Simulation summary

compound & space group & system & experiment & theory & remark & result \\
\hline
NbPt2 & Immm & (110) surface, 6.8 Å film & - & r²SCAN+SOC & doubtful: it includes the strain energy of another functional's geometry & surface formation energy 1.9 J m⁻² \\
ordered Ta₀.₇₅Nb₀.₂₅W₂ & P3m1, No. 156 & Mn at the Ta position (Mn_Ta) (next to 3 Nb and 5 W), 1 in every 12 substituted & - & r²SCAN & - & lattice parameter a 4.523 angstrom; lattice parameter c 11.07 angstrom; doped-site bond distance d_avg, averaged over the 8 nearest neighbours 2.717 angstrom; ΔV/V (per-atom volumes) -0.720 % \\
Y₂Sc₄As₃Te₃ & P1̄, No. 2 & - & - & MACE-MPA-0 (machine-learned potential) & - & ΔE_f -1.4 eV/atom \\
Mo₂RuCu & P4mm, No. 99 & (110) surface plane, 9.0 Å thin film & - & r²SCAN & - & average nearest-neighbor distance ⟨d_NN⟩ 2.541 angstrom; slab thickness d between the centres of the outermost atoms 7.407 angstrom; shortest interatomic distance 2.504 angstrom \\
BaAgBi & P6̄m2, No. 187 & (112̄0) surface plane, 12.2 Å thin film & - & r²SCAN+SOC & - & electron affinity (EA) 3.2 eV \\
ordered GaSe₀.₇₅S₀.₂₅ & P6̄m2, No. 187 & Cd at the Ga position (Cd_Ga) (site 2 of 4), 12.5% Cd substitution & - & PBEsol+D3(BJ) & doubtful & total spin moment per cell 0.208 μ_B; largest local magnetic moment (spin contribution) 0.044 μ_B \\
CdHg₃Se₃Te & R3m, No. 160 & neutral Cd-site vacancy (V_Cd), 32-atom cell, chemical potentials of the pure elements & - & HSE & doubtful: it includes the strain energy of another functional's geometry & formation energy E_f 3.4 eV \\
Pb₂Ge₅Se₅Te₂ & Imm2, No. 44 & - & - & vdW-DF-C09 & doubtful: it includes the strain energy of another functional's geometry & ΔE_f -0.3 eV/atom \\
Cu₂AlTeSe₂ & Cmc2₁, No. 36 & - & - & mBEEF & doubtful: it includes the strain energy of another functional's geometry & ΔE_f -0.4 eV/atom \\
Sr₂V₂O₇ & C2/m, No. 12 & Ti at the vanadium position (Ti_V), 1 in every 6 substituted & - & HSE & - & substitution energy E_sub 1.4 eV \\
NbV₄Pt₅ & P4/mmm, No. 123 & - & - & GGA-PBEsol & - & near-Fermi-level density of states (DOS, window half-width ≈ 0.4 eV) 0.792 states/eV per atom \\
Fe₅Co₃Pt₂ & P4/mmm, No. 123 & - & - & HISS & - & magnetic moment per atom 2.2 μ_B/atom \\
CaIr₂GaSi & P4/nmm, No. 129 & (100) surface plane, 8.2 Å thin film & - & PET-MAD-S 1.6 (machine-learned potential) & - & surface formation energy 1.5 J m⁻² \\
paraelectric BaAl₂O₄ & - & S at the O position (S_O) (5-fold site), 1 in every 24 substituted & undoped BaAl2O4 (P63): band gap = 5.8 eV (approximate) & DD-RSH-CAM & - & calculated max. energy gap near E_F 7.107 eV; calculated HOMO-LUMO gap 7.107 eV \\
chalcopyrite CdSiSb₂ & - & (110) surface plane, 6.7 Å thin film & - & PET-OMat-S+D3(BJ) (machine-learned potential) & - & surface formation energy 0.6 J m⁻² \\
Y2Ag2Mg3 & C2/m & - & - & SG4 & - & ΔE_f -0.2 eV/atom \\
FeCo₄Al₅ & P4/mmm, No. 123 & (110) surface plane, 6.0 Å thin film & - & r²SCAN & doubtful & surface formation energy 2.2 J m⁻² \\
ordered Sn₀.₃₁₂₅Ge₀.₁₂₅Si₀.₅₆₂₅ & P1, No. 1 & neutral Si antisite on the Ge site (Si_Ge) (next to 1 Ge, 1 Si and 2 Sn), 32 atoms/cell & - & HSE & - & calculated HOMO-LUMO gap 0.072 eV \\
PdAg₄Sn & C2/m, No. 12 & (110) surface plane, 7.6 Å thin film & - & TM & - & work function 4.4 eV \\
Nb₄AuZnC₂ & P6̄m2, No. 187 & neutral C antisite on the Zn site (C_Zn), 32-atom cell, chemical potentials of the pure elements & - & r²SCAN & - & formation energy E_f 3.0 eV \\
LaCuCdAs₂ & P3m1, No. 156 & Zn at the Cu position (Zn_Cu), 1 in every 6 substituted & - & GGA-PBEsol & - & substitution energy E_sub 0.1 eV \\
U₂SO₃Cl₄ & R3m, No. 160 & - & - & rVV10 & - & volume 22 Å3/atom \\
WSSe & Pmma, No. 51 & 2D form, 1-layer & - & HSE06+D3(BJ) & - & electron affinity (EA) 3.6 eV \\
chalcopyrite CdSiAs₂ & I4̄2d, No. 122 & Se at the As position (Se_As), 1 in every 16 substituted & - & PET-OMat-S (machine-learned potential) & - & substitution energy E_sub 0.0 eV \\
Rb₃TcO₄ & I4̄2m, No. 121 & - & - & HSE & - & volume 22 Å3/atom \\
ZrAsS & Immm & (100) surface, 8.9 Å film & - & r²SCAN+SOC & - & near-Fermi-level density of states (DOS, window half-width ≈ 0.2 eV) 0.118 states/eV per atom \\
Sc₃Pt₂Zn₉ & C2/m, No. 12 & neutral Sc-site vacancy (V_Sc) (next to 4 Pt and 12 Zn), 28-atom cell, chemical potentials of the pure elements & - & PET-MAD-S 1.6 (machine-learned potential) & - & formation energy E_f 2.6 eV \\
Fe₂O₃ & R3̄c, No. 167 & - & ordered moment = 4.22 μB (for Fe) & mBEEF & - & near-Fermi-level density of states (DOS, window half-width ≈ 0.4 eV) 0.896 states/eV per atom; spin polarization around the Fermi energy -29.37 %; largest local magnetic moment (spin contribution) 3.056 μ_B \\
ikunolite (Bi₄S₃) & - & Se at the S position (Se_S) (6-fold site), 1 in every 12 substituted & - & vdW-DF2 & doubtful: it includes the strain energy of another functional's geometry & substitution energy E_sub 0.4 eV \\
Rh2Ga2Ge & P-3m1 & Pb substituting for Ga, 1 in 12 & - & vdW-DF3-opt1 & - & near-Fermi-level density of states (DOS, window half-width ≈ 0.4 eV) 0.481 states/eV per atom \\
double perovskite Ca2FeOsO6 & P21/c & (010) surface, 11.0 Å film & - & HISS & doubtful: the run may have ended in a false, metastable or unconverged electronic or spin state & electron affinity (EA) 4.6 eV \\
TaSn₂ & P6₂22, No. 180 & (0001) surface plane, 7.4 Å thin film & - & GGA-PBEsol & - & near-Fermi-level density of states (DOS, window half-width ≈ 0.2 eV) 1.140 states/eV per atom \\